First-principles data

IrPbSr in #129 (at 4 GPa) was studied in GGA-PBEsol, where its volume equals 24 Å³ per atom.

Within PET-MAD-S 1.6+D3(BJ) (machine-learned potential), C5H8Te3 in #15 (at 2 GPa) is found to have a volume of 13 Å³ per atom.

Within rev-vdW-DF2, Ga2SSe2 in #164 is found to have a volume of 21 Å³ per atom.

BGa3Al3Sb7 in R3m was studied in PET-OMat-S+D3(BJ) (machine-learned potential), where its volume equals 27 Å³ per atom.

Pt3SiGe4 in Pm was studied in r2SCAN meta-GGA, where its volume equals 18 Å³ per atom.

Within LDA+U, BrCs2F6Fe in #139 (no spin) (remark: doubtful: the cells may differ in a second way, such as a distortion that only some of them made, so their differences needn't come from the stated change) is found to have a volume of 17 Å³ per atom.

NiAs-type vanadium monosulfide (at 7.5 GPa) was studied in AM05, where its volume equals 12 Å³ per atom. In the lab, VS (P63/mmc) at ambient pressure shows a volume of 14.21 Å³/atom (diffraction).

Within rVV10, C6H2B2Cl2O4 in #2 (at 1 GPa) is found to have a volume of 12 Å³ per atom. As measured, C6H2B2Cl2O4 (P-1) at ambient pressure has a volume of 13.04 Å³/atom (100 K, diffraction).

Within DFT-LDA, MgAuAs in P63/mmc is found to have a volume of 19 Å³ per atom.

ordered In0.25Al0.75As0.25Sb0.75 in #25 was studied in r2SCAN meta-GGA, where its volume equals 29 Å³ per atom.

Within GGA-PBEsol, CHfSiW in #160 is found to have a volume of 14 Å³ per atom.

Within PET-OMAD-S (machine-learned potential), ordered Cd0.5Mg0.375Zn0.125S0.25Te0.75 in #8 is found to have a volume of 30 Å³ per atom.